DFT results

At the r²SCAN level, MgHfO₃ (R3c, No. 161) shows a B0 of 172 GPa. At the the RPA on a reaction (on r2SCAN's orbitals) level, Mg₂RuH₆ (Fm3̄m, No. 225) shows an energy required to liberate one H₂ molecule at the RPA level of 0.73 eV per molecule. At the r²SCAN level, GdB (R3̄m, No. 166) shows a V/N of 17.5 Å³ per atom. According to G0W0 from r2SCAN, before the exciton, LaMoN₃ (C2/c, No. 15) has a calculated QP gap Eg (G₀W₀, no e–h interaction) of 3.34 eV. According to r2SCAN+U, KGe2V3O9 (P63/mmc) has a maximum on-site magnetic moment of 1.49 Bohr magnetons, a saturation magnetic polarisation Js of 0.00 T and an energy by which FM order is favored over the best competing order of -4 meV per magnetic atom. At the r2SCAN+rVV10 level, a BaZn(CO₃)₂(011̄2) slab (R3̄, No. 148) shows a specific surface energy of 0.66 J/m². At the diffusion Monte Carlo on cohesion (with LDA's fixed nodes, against r2SCAN) level, α-quartz SiO₂ (P3₂21, No. 154) shows a DMC correction to the cohesive energy of 0.03 eV per atom. According to diffusion Monte Carlo on cohesion (with LDA's fixed nodes, against r2SCAN+rVV10), ZrSe₃ (P2₁/m, No. 11) has a DMC correction to the cohesive energy of -0.08 eV per atom. According to r2SCAN+rVV10, CsNaSe (P4/nmm) has a theoretical density of 3.96 g/cm^3, an E_hull (compound itself excluded from the hull) of -53 meV atom⁻¹ and an E_coh of 2.88 eV per atom. According to r²SCAN, ordered MgGe₀.₅Si₀.₅N₂ (I4̄2m, No. 121) has a magnetic moment of 0.00 μB per atom. At the PBEsol level, PaN (Fm-3m) (along: 1 0 0) shows a theoretical tensile strength of 30.2 GPa and a tensile strain at maximum stress of 14 %. At the PBEsol level, V3CP (Cmcm) shows a magnetic moment of 0.00 μB per atom. At the r²SCAN level, B2 IrGa shows a theoretical density of 15.69 g/cm^3, an E_hull (compound itself excluded from the hull) of 11 meV atom⁻¹, an E_coh of 5.41 eV per atom and a N(EF) of 0.26 per eV per atom. At the r2SCAN+D4 level, PuBr2Cl2 (Cmmm) shows a theoretical density of 4.90 g/cm^3 and an E_hull (compound itself excluded from the hull) of 53 meV atom⁻¹. At the r²SCAN level, BaSn3S4 (Pm) shows a B0 of 35 GPa. At the r2SCAN+rVV10 level, SnSb2Te3 (P-3m1) shows an enthalpy of formation of -0.15 eV per atom. According to r²SCAN, LiPrS₂ (R3̄m, No. 166) has a rigidity modulus of 23 GPa and an elastic modulus (E) of 60 GPa. At the r²SCAN level, C14 ZrAl₂ shows a magnetic moment of 0.00 μB per atom. According to r²SCAN, the (010) surface of BaLaZnRuO6 (P1) (remark: may be polar) has a specific surface energy of 1.11 J/m². At the r²SCAN level, Fe14AlGe (Cmmm) shows a magnetic moment of 2.24 μB per atom. At the G0W0 from r2SCAN level, Cs₂HfO₃ (Cmcm, No. 63) shows an offset of the lowest direct bandgap above the fundamental bandgap in one-shot GW before excitonic corrections of 0.02 eV. According to r²SCAN, HfNb₅C₆ (C2/m, No. 12) has a B0 of 301 GPa. At the r2SCAN+U level, Cr(BF4)F (C2/c) shows a V/N of 13.7 Å³ per atom. In experiments on BaTi(BO3)2 (R-3), the volume is 11.92 Å³/atom (diffraction). According to r²SCAN, dolomite-type BaTi(BO₃)₂ has a V/N of 12.0 Å³ per atom.